DFT results

With rVV10, we obtain for Ni substituting for Zn in ZnC (P63/mmc) (25% Ni) an electronic DOS in a window of about ±0.4 eV centered on the Fermi energy of 0.378 states/eV per atom.
With rev-vdW-DF2, we obtain for Zr substituting for Ti in TiAuAl2 (P4/mmm) (8.33% Zr) an electronic DOS in a window of about ±0.4 eV centered on the Fermi energy of 0.477 states/eV per atom.
In experiments on FeB (Pnma), the Young's modulus is 343 GPa (298 K), the ordered moment is 1.1 μB (for Fe, 4 K, magnetisation) and the Poisson's ratio is 0.15. With GGA-PBEsol, we obtain for iron monoboride (Cmcm) an electronic DOS in a window of about ±0.4 eV centered on the Fermi energy of 0.787 states/eV per atom, a DOS spin polarization near E$_{F}$ of -51.40 %, a shear modulus (VRH average) of 153.8 GPa, a Young's modulus (Voigt–Reuss–Hill average) of 394.8 GPa, a largest local magnetic moment (spin contribution) of 1.176 μB and a ν (Hill average) of 0.284.
Calculations on a germanium substitutional on silicon in ThSi2-type yttrium disilicide (on 1 of 20 sublattice sites) with HSE yield an electronic DOS in a window of about ±0.4 eV centered on the Fermi energy of 0.341 states/eV per atom.
Calculations on Pd$_{4}$Au$_{2}$Cu$_{5}$ (C2/m) with GGA-PBEsol yield an electronic DOS in a window of about ±0.4 eV centered on the Fermi energy of 0.451 states/eV per atom.
With r²SCAN, we obtain for Mg$_{2}$AgPd$_{3}$Zn$_{2}$ (Fmmm) (remark: doubtful: it relaxed to a cell whose proportions differ from the given one's by over 8%) an electronic DOS in a window of about ±0.4 eV centered on the Fermi energy of 0.336 states/eV per atom, a highest Γ-point phonon frequency of the simulation cell of 303.6 cm⁻¹ and a MgAg$_{2}$Zn–MgPd$_{2}$Zn mixing energy (P4/mmm endmembers as reference) of 20.78 meV/atom.
Calculations on VCoGe (Pnma) with r2SCAN+rVV10 yield an electronic DOS in a window of about ±0.4 eV centered on the Fermi energy of 0.774 states/eV per atom.
Calculations on AuNiSb (F-43m) with r²SCAN yield an electronic DOS in a window of about ±0.4 eV centered on the Fermi energy of 0.533 states/eV per atom.
Calculations on a neutral molybdenum vacancy defect (site 2 of 2) in VMo$_{2}$NbS$_{8}$ (Cm) (calculated in a cell of 24 atoms) with r2SCAN+D3(BJ) (remark: doubtful: the cell, or its vacuum, may be too small for this result) yield an electronic DOS in a window of about ±0.4 eV centered on the Fermi energy of 0.358 states/eV per atom.
With HSE12s, we obtain for a silicon substitutional on aluminum in V$_{7}$Al (R-3m) (on 1 of 4 sublattice sites) an electronic DOS in a window of about ±0.4 eV centered on the Fermi energy of 0.897 states/eV per atom.
With GGA-PBEsol, we obtain for a neutral lanthanum vacancy defect (3-fold site) in La$_{5}$Si$_{2}$Te (Fmmm) (calculated in a cell of 32 atoms) an electronic DOS in a window of about ±0.4 eV centered on the Fermi energy of 1.052 states/eV per atom.
Calculations on a neutral germanium-on-calcium antisite (8-fold site) in Ca$_{4}$Ag$_{3}$Ge (R-3m) (calculated in a cell of 32 atoms) with r²SCAN yield an electronic DOS in a window of about ±0.4 eV centered on the Fermi energy of 0.371 states/eV per atom.
Calculations on a hafnium substitutional on titanium (next to 9 Pd and 5 Ti) in Ti$_{3}$Pd$_{5}$ (P4/mmm) (on 1 of 12 sublattice sites) with vdW-DF-cx yield an electronic DOS in a window of about ±0.4 eV centered on the Fermi energy of 0.763 states/eV per atom.
Calculations on Hf$_{4}$MoPd$_{3}$ (P4/mmm) with rev-vdW-DF2 yield an electronic DOS in a window of about ±0.4 eV centered on the Fermi energy of 0.860 states/eV per atom.
Calculations on La$_{2}$Pt$_{4}$GeSi$_{3}$ (P-4m2) with HSE yield an electronic DOS in a window of about ±0.4 eV centered on the Fermi energy of 0.403 states/eV per atom.
Calculations on FePdNi$_{6}$ (P-6m2) with GGA-PBEsol yield an electronic DOS in a window of about ±0.4 eV centered on the Fermi energy of 1.216 states/eV per atom, a DOS spin polarization near E$_{F}$ of -62.87 % and a largest local magnetic moment (spin contribution) of 2.907 μB.
Calculations on TiNi$_{12}$Sb$_{3}$ (P4/mmm) with HSE yield an electronic DOS in a window of about ±0.4 eV centered on the Fermi energy of 0.425 states/eV per atom, a shear modulus (VRH average) of 69.23 GPa, a Young's modulus (Voigt–Reuss–Hill average) of 185.5 GPa, a c$_{11}$ of 276.0 GPa, a c$_{12}$ of 141.9 GPa and a c$_{13}$ of 160.3 GPa.
With HISS, we obtain for LaAg$_{2}$Si$_{2}$ (I4/mmm) an electronic DOS in a window of about ±0.4 eV centered on the Fermi energy of 0.210 states/eV per atom.
Calculations on Re substituting for Ti in TiRh3 (Pm-3m) (25% Re) with mTASK yield an electronic DOS in a window of about ±0.4 eV centered on the Fermi energy of 0.560 states/eV per atom.
Calculations on Fe7Ni (I4/mmm) with r2SCAN+rVV10 yield an electronic DOS in a window of about ±0.4 eV centered on the Fermi energy of 0.520 states/eV per atom, a DOS spin polarization near E$_{F}$ of -50.43 % and a largest local magnetic moment (spin contribution) of 2.897 μB.
With LDA, we obtain for Mo3VSe5Te3 (Pm) an electronic DOS in a window of about ±0.4 eV centered on the Fermi energy of 0.427 states/eV per atom.
With r2SCAN+SOC, we obtain for a silicon substitutional on germanium (next to 3 Ir) in Mg$_{4}$IrRhGe$_{2}$ (P-6m2) (on 1 of 8 sublattice sites) (remark: doubtful) an electronic DOS in a window of about ±0.4 eV centered on the Fermi energy of 0.271 states/eV per atom.
With BEEF-vdW, we obtain for a ruthenium substitutional on cobalt in Fe$_{2}$CoGa (P4/mmm) (on 1 of 8 sublattice sites) an electronic DOS in a window of about ±0.4 eV centered on the Fermi energy of 0.769 states/eV per atom, a DOS spin polarization near E$_{F}$ of -56.94 %, a net spin magnetization integrated over the cell of 48.87 μB and a largest local magnetic moment (spin contribution) of 2.491 μB.
With vdW-DF2, we obtain for a silver substitutional on cadmium in Yb$_{2}$CdS$_{4}$ (I4$_{1}$/amd) (on 1 of 4 sublattice sites) an electronic DOS in a window of about ±0.4 eV centered on the Fermi energy of 0.334 states/eV per atom.